Calculated properties

Q: What does PBEsol give for RuIr2Co in P4/mmm (remark: doubtful)?
A: The net spin moment is 0.3 μB/atom.

Task: estimate the HSE06 result for a neutral Ge monovacancy (VGe) (next to 2 S and 4 Se) in ordered Sn$_{0.4}$Ge$_{0.6}$S$_{0.4}$Se$_{0.6}$ in #8 (30-atom cell).
Answer: calculated widest DOS gap near the Fermi level E$_{F}$ 0.277 eV and calculated highest occupied to lowest unoccupied eigenvalue gap 0.000 eV

Task: estimate the MS0 result for a neutral Pt vacancy (next to 7 Ag and 5 Pt) in Pt5Ag6 in Cm (33-atom cell, Ag-rich) (remark: doubtful: it includes the strain energy of another functional's geometry).
Answer: ΔE$_{f}$ 1.6 eV

Task: estimate the HISS result for the (100) surface of TaB2 in I41/amd (9.5 Å film) (remark: doubtful: it includes the strain energy of another functional's geometry).
Answer: E$_{surf}$ 2.7 J m-2

Q: What does SCAN+rVV10 give for Hf$_{3}$Zr$_{2}$WSi$_{6}$C$_{12}$ in #157?
A: The R at 589 nm is 29.07 %, the n at 589 nm is 3.051, the extinction coefficient k at 589 nm is 0.891, the n at 193 nm is 2.692 and the extinction coefficient k at 193 nm is 2.194.

Task: estimate the HSE06 result for an In-on-Ge substitution (InGe) (next to 1 Ge and 3 Si) in SnGeSi$_{4}$ in #156 (1 in 6).
Answer: substitutional energy 0.7 eV

Q: What does LDA give for an ultrathin sheet of InPbClI$_{2}$ in #63 (3 layers)?
A: The conduction band minimum below the vacuum level is 3.7 eV.

Task: estimate the PBEsol result for a (001) slab of GdTiO$_{3}$ in #62 (8.0 Å film).
Answer: mean nearest-neighbour distance 1.990 Å, separation of the film's two opposite outermost atomic planes 7.045 Å and shortest interatomic contact 1.810 Å

Q: What does r2SCAN give for Zr$_{2}$Ta$_{2}$WC$_{5}$ in #12?
A: The density of states N(E) averaged over approximately E$_{F}$ ± 0.4 eV is 0.315 states/eV per atom.

Task: estimate the r2SCAN result for a substitutional Ge dopant (GeBi) in rhombohedral elemental bismuth (1 in 32) (remark: doubtful).
Answer: substitutional energy 0.7 eV

Q: What does r2SCAN give for the (110) surface of Mg2SSe in I-42d (12.3 Å film)?
A: The IP is 6.5 eV.

Q: What does PBEsol give for a neutral Pd monovacancy (VPd) in Pd$_{2}$Au$_{5}$Ag in #55 (32-atom cell, from the pure elements)?
A: The ΔE$_{f}$ is 1.0 eV.

Q: What does PBEsol give for a neutral Ga antisite on the Si site (GaSi) in BaGa$_{3}$Si in #107 (45-atom cell)?
A: The density of states N(E) averaged over approximately E$_{F}$ ± 0.4 eV is 0.264 states/eV per atom.

Task: estimate the rev-vdW-DF2 result for ordered Cd$_{0.6}$Zn$_{0.4}$Te in #119 (remark: doubtful: it includes the strain energy of another functional's geometry).
Answer: E$_{form}$ -0.4 eV per atom

Q: What does r2SCAN give for CaCl2-type platinic oxide?
A: The a-axis length is 4.512 Å, the b-axis lattice constant is 4.547 Å, the c is 3.157 Å, the density is 11.64 g/cc, the mean nearest-neighbour distance is 2.010 Å and the shortest interatomic contact is 2.010 Å.
As measured, it has a = 4.484, b = 4.539, c = 3.136 Å (experimental value quoted from Range et al. 1987, on the paper's own axes). As measured, PtO2 (P-3m1) has a density of 10.2 g/cm³.

Q: What does r2SCAN give for the (001) surface of TiTaSb in I4/mmm (14.3 Å film)?
A: The density of states N(E) averaged over approximately E$_{F}$ ± 0.2 eV is 0.711 states/eV per atom.

Task: estimate the PET-OMAD-S (machine-learned potential) result for a (110) slab of Ba$_{2}$Al in #12 (8.8 Å film) (remark: doubtful: a label or description may not fit the structure that was computed).
Answer: E$_{surf}$ 0.3 J m-2

Task: estimate the optPBE-vdW result for ordered Cd$_{0.75}$Zn$_{0.25}$S$_{0.25}$Te$_{0.75}$ in #160 (remark: doubtful: the gap is so narrow that the bands may be inverted).
Answer: conduction-band effective mass 0.05 m0

Q: What does r2SCAN give for a neutral Al vacancy (next to 6 Al, 4 Ir and 4 Ni) in Ir2RhNiAl4 in P4mm (32-atom cell)?
A: The mean outward displacement of first-shell atoms from the defect site is -0.020 Å and the maximum host-atom displacement Δr$_{max}$ is 0.087 Å.

Q: What does HSE06 give for an O-on-N substitution (ON) (next to 1 Ga and 3 In) in In$_{2}$GaN$_{3}$ in #20 (1 in 12)?
A: The calculated widest DOS gap near the Fermi level E$_{F}$ is 0.713 eV and the calculated highest occupied to lowest unoccupied eigenvalue gap is 0.000 eV.

Task: estimate the r2SCAN result for Fe5CoPd2Pt2 in Pmm2.
Answer: E$_{form}$ -0.2 eV per atom

Q: What does rVV10 give for an ultrathin sheet of MgZnBi in #12 (3 layers)?
A: The mean nearest-neighbour distance is 2.769 Å, the thickness d from the bottommost to the topmost atom is 19.51 Å and the average layer-to-layer distance is 7.428 Å.

Task: estimate the PBEsol result for a neutral Sb monovacancy (VSb) (site 1 of 2) in ordered InAs$_{0.5}$Sb$_{0.5}$ in #1 (32-atom cell).
Answer: calculated highest occupied to lowest unoccupied eigenvalue gap 0.000 eV

Task: estimate the HSE06+D3 result for an ultrathin sheet of AlPS$_{4}$ (aluminium thiophosphate) in #12 (3 layers).
Answer: IP 6.8 eV

Task: estimate the PBEsol result for the point defect Cr_{Sn} in stannite-type Cu2HgSnTe4 (1 in every 4 substituted).
Answer: substitutional energy 1.1 eV

Q: What does rev-vdW-DF2 give for a sheet of HgHI in P1 (2 layers)?
A: The calculated electronic band gap is 1.7 eV.

Q: What does HSE06 give for a (100) slab of CaPdNiP$_{2}$ in #119 (6.0 Å film)?
A: The calculated electronic band gap is 0.0 eV.

Q: What does SCAN+rVV10 give for Ag$_{2}$Hg$_{6}$BiSbO$_{12}$ in #148?
A: The volume per atom is 15 A^3/atom.

Q: What does OFR2 give for a Tl-on-In substitution (TlIn) in MgRh$_{3}$In$_{2}$ in #123 (1 in 8)?
A: The density of states N(E) averaged over approximately E$_{F}$ ± 0.4 eV is 0.299 states/eV per atom.

Q: What does PBEsol give for a neutral S monovacancy (VS) (site 8 of 8) in a sheet of ordered Hf$_{0.25}$Zr$_{0.5}$Ti$_{0.25}$S$_{2}$ (36-atom cell, from the pure elements) (remark: doubtful)?
A: The ΔE$_{f}$ is 2.5 eV.

Task: estimate the PBEsol result for an ultrathin sheet of TiMoReS$_{6}$.
Answer: density of states N(E) averaged over approximately E$_{F}$ ± 0.4 eV 0.204 states/eV per atom

Task: estimate the vdW-DF3-opt1 result for a neutral Au monovacancy (VAu) in Ca$_{2}$Ir$_{3}$AuGe$_{4}$ in #115 (40-atom cell).
Answer: density of states N(E) averaged over approximately E$_{F}$ ± 0.4 eV 0.522 states/eV per atom